Computed values

RbTlO2 [R3m]
functional: r2SCAN+rVV10
theoretical band gap: 1.29 eV

In4S3 [R-3m]
functional: optB86b-vdW
remark: doubtful
density of states N(E) averaged over approximately EF ± 0.2 eV: 0.395 states/eV per atom

MgRuPtAl [F-43m]
functional: HSE06 hybrid DFT
remark: doubtful: it includes the strain energy of another functional's geometry
enthalpy of formation: -0.86 eV atom⁻¹

Sc3TaO [Pm-3m]
functional: SevenNet-0 (machine-learned potential)
highest zone-center phonon frequency of the computed cell: 472.1 cm⁻¹

HfTiN [P4/nmm]
functional: OFR2
enthalpy of formation: -1.40 eV atom⁻¹

LaZn2Ga3 [P6/mmm]
functional: DFT (PBEsol)
lowest optical phonon frequency at Γ (imaginary shown as negative): 47.52 cm⁻¹
phonon resistivity ρph perpendicular to c at room temperature: 18.19 μΩ-cm
phonon-limited electrical resistivity ρc at room temperature: 19.17 μΩ-cm
λe-ph: 0.658
conduction-electron mean free path at room temperature: 7.050 nm

zircon-type LuPO4 [I41/amd]
functional: r2SCAN meta-GGA
enthalpy of formation: -3.31 eV atom⁻¹
experiment: formation enthalpy -1956 kJ/mol (powder, 298.15 K, oxide-melt solution calorimetry)

Na2ThP2 [P-3m1]
functional: PET-OMat-S+D3(BJ) (machine-learned potential)
elastic modulus C44: 30.90 GPa
νH: 0.255
longitudinal wave velocity of the polycrystalline aggregate: 4.515 km s⁻¹
S-wave velocity of the polycrystalline material: 2.590 km s⁻¹
Debye temperature from elastic constants: 298.2 K

Cu2CdSiS2Te2 [C2], under uniaxial strain of +1% in the [001] direction
functional: HSE06 hybrid DFT
cell length a: 12.34 Å
b lattice parameter: 5.803 Å
c: 5.867 Å
calculated density: 5.165 g/cm^3
average nearest-neighbor distance: 2.349 Å
shortest center-to-vertex distance in the Si coordination polyhedron: 2.164 Å

alpha-quartz silicon(IV) oxide, -2% (0001) biaxial strain
functional: SCAN+rVV10
strain-induced change in total energy: 3.712 meV per atom
mean biaxial stress (tension positive): -2.117 GPa

NaHTe [C2]
functional: EV93
electron band mass: 0.62 m_e

In4NSb3 [Pmm2]
functional: HSEsol
V/N: 28.0 A^3/atom